First-principles data

## tetragonal perovskite NbSrO₃ (I4/mcm, no. 140), (100)-oriented surface, 5.7 Å film
HSE06 results
calculated bandgap energy: 0.00 eV

## Be₂SeTe (I-42d, no. 122), (110)-oriented surface, 9.5 Å film
HSE06 results
calculated bandgap energy: 2.62 eV

## Ba2Mn3As2O2 (I4/mmm), (100) surface, 3.9 Å film
HSE03 results
remark: not the ground state
calculated bandgap energy: 0.00 eV

## Al₃InSbAs₃ (Pmm2, no. 25)
mBEEF results
calculated bandgap energy: 1.31 eV

## zirconium niobium nickel phosphide (ZrNbNiP) (P2₁/m, no. 11), (010)-oriented surface, 7.1 Å film
TM results
calculated bandgap energy: 0.00 eV

## Pb4Se3Te (Imm2), (100) surface, 12.4 Å film
HISS+SOC results
calculated bandgap energy: 0.83 eV

## Ti₂Ag₂Sc₂Se₇S (Cm, no. 8)
HSE06 results
calculated bandgap energy: 0.38 eV

## tantalum vanadium germanide (TaVGe) (Pnma, no. 62), (010)-oriented surface, 6.8 Å film
r2SCAN+D3(BJ)-ATM results
calculated bandgap energy: 0.00 eV

## Pb₄BaTe₄S (Immm, no. 71)
r²SCAN results
calculated bandgap energy: 1.23 eV

## CrB-type YSi (Cmcm, no. 63), (001)-oriented surface, 11.4 Å film
LDA results
calculated bandgap energy: 0.00 eV
experiment: bulk YSi (Cmcm): band gap = 0 eV (metallic, no gap)

## rubidium palladium hydride (Rb₂PdH₂) (I4/mmm, no. 139), (110)-oriented surface, 9.0 Å film
r²SCAN results
calculated bandgap energy: 1.60 eV

## MgAu₆Zn₅ intermetallic (Immm, no. 71), (001)-oriented surface, 19.7 Å film
HISS results
calculated bandgap energy: 0.00 eV

## barium hafnium tungsten nitride (BaHfWN₄) (P2₁/m, no. 11), (100)-oriented surface, 10.8 Å film
HSE06 results
calculated bandgap energy: 2.36 eV

## Zn3CuSn3SiP8 (C2)
r²SCAN results
calculated bandgap energy: 0.00 eV

## IrPdZnSn intermetallic (I-4m2, no. 119), (100)-oriented surface, 12.4 Å film
LDA results
calculated bandgap energy: 0.00 eV

## Ag₃Zn₃Al intermetallic (P6₃/m, no. 176), (0001)-oriented surface, 11.1 Å film
BEEF-vdW results
calculated bandgap energy: 0.00 eV

## zinc rhenium fluoride (ZnReF₆) (R-3, no. 148), (11-20)-oriented surface, 10.3 Å film
PBEsol results
calculated bandgap energy: 0.50 eV

## Sr2Au2Bi (Cmmm), (110) surface, 9.0 Å film
HSE06 results
calculated bandgap energy: 0.00 eV

## Sc₄Pt₂Ag intermetallic (R-3m, no. 166)
BEEF-vdW results
calculated bandgap energy: 0.00 eV

## SrZnOTe (P63mc)
HISS results
calculated bandgap energy: 3.20 eV

## anti-NiAs-type NbN
optB88-vdW results
calculated bandgap energy: 0.00 eV
experiment: NbN (Fm-3m): band gap = 0 eV (a metal, no gap)

## AuSn intermetallic (P4/mmm, no. 123), (110)-oriented surface, 4.9 Å film
r²SCAN results
calculated bandgap energy: 0.00 eV
experiment: bulk AuSn (B8_1, P63/mmc): band gap = 0 eV (a metal, no gap)

## Nb₂TaSr₄LiO₁₂ (I4/mmm, no. 139)
DD-r2SCANH results
calculated bandgap energy: 4.70 eV

## PdNiSb (F-43m), (110) surface, 10.4 Å film
r2SCAN+rVV10 results
calculated bandgap energy: 0.00 eV